r2SCAN with HSE06 band edges run on Cu2 Mg1 O4 in I4_1/a, substitutional scandium on the magnesium site (Sc_Mg) finished: transition level above valence band (+1/0) = 2.00 eV, transition level below conduction band (+1/0) = 0.12 eV
r2SCAN+U run on ZnFe2(SeO3)4 in Pc finished: energy above hull = 1 meV/atom, density = 4.26 g/cm³
DFT (r2SCAN) run on Sn2OF5 in C2/m, (001) surface, ending in half a plane of Sn over F, from the bulk band edges finished: electron affinity = 4.5 eV
r2SCAN+rVV10 with HSE06 band edges run on rhombohedral SbI3, substitutional tin on the antimony site (Sn_Sb), reservoirs: phases into which the host would decompose finished: formation energy with Fermi level at valence band top (charge +1) = -0.12 eV, formation energy with Fermi level at valence band top (charge 0) = 0.42 eV, formation energy with Fermi level at valence band top (charge -1) = 1.33 eV
DFT (r2SCAN) run on AgAu2F8 in P21/c finished: volume = 14 Å³ per atom [experiment: volume = 14.38 Å³/atom (diffraction)]
r2SCAN+rVV10 run on As2 O3 in P2_1, layer: kind 2 of 2 finished: exfoliation energy = 16.5 meV/Å², exfoliation energy = 61 meV/atom, layer ionisation energy = 6.31 eV, layer electron affinity = 1.94 eV
DFT (r2SCAN) run on N1 Ti3 in R-3c, (11-23) surface, terminated by half a plane of N, with 2 Ti beneath finished: work function = 4.0 eV
DFT (r2SCAN) run on N2 Ti1 Zr1 in P4/mmm, dilute substitutional boron on the nitrogen site (B_N) finished: heat of solution at saturation = 0.43 eV, change of volume = 3.7 Å³ per solute atom
r2SCAN+rVV10 run on Ge0.75V0.25S in Pnma, random alloy (remark: The cell didn't keep the structure that is given, since its atoms moved up to 1.7 Å from their sites and it was strained by 5%, so its values are those of a distorted form) finished: mixing energy = 98.3 meV/atom, interaction parameter = 1.048 eV per shared site, net spin moment = 0.00 μB/atom, density = 4.11 g/cm³, volume above Vegard's law = 2.4 %
hybrid DFT (HSE06) run on hafnon (HfSiO4), oxygen vacancy adjacent to the oxygen vacancy (V_O–V_O) finished: binding energy (positive if they attract) (Fermi level at the valence band's top) = 0.92 eV, binding energy (positive if they attract) (Fermi level at mid-gap) = 0.64 eV, binding energy (positive if they attract) (between neutral defects) = 0.18 eV
DFT (r2SCAN) run on Si2N2O in Cmc21, C on N's site next to C on N's site finished: metastable transition level above valence band (+2/+1) = -0.23 eV, metastable transition level above valence band (+1/0) = -0.12 eV
DFT (r2SCAN) run on NaInO2 in R-3m, (10-11) surface, ending in half a plane of Na over O, from the bulk band edges finished: electron affinity = 2.5 eV
r2SCAN+U run on Ni9O10 in P-1, (1-10) surface, ending in O over Ni, O, Ni and O, from the bulk band edges finished: electron affinity = 5.0 eV
r2SCAN with HSE06 band edges run on chalcopyrite CuAlSe2 in I-42d, Mg on Cu's site (remark: further charges may be stable) finished: transition level above valence band (+1/0) = 2.25 eV, transition level below conduction band (+1/0) = 0.03 eV
r2SCAN with HSE06 band edges run on C1 N2 O1 Sn2 in Pccn, substitutional sulfur on the nitrogen site (S_N), reservoirs: phases into which the host would decompose (remark: further charges may be stable) finished: formation energy with Fermi level at valence band top (charge +1) = 1.47 eV, formation energy with Fermi level at valence band top (charge -1) = 3.74 eV
DFT (r2SCAN) run on Cl3 Gd2 N1 in Pbcn, (1 1 0) surface, terminated by half a plane of Cl, with Cl, pattern: 2 of 2 that end so beneath finished: surface energy = 0.4 J/m²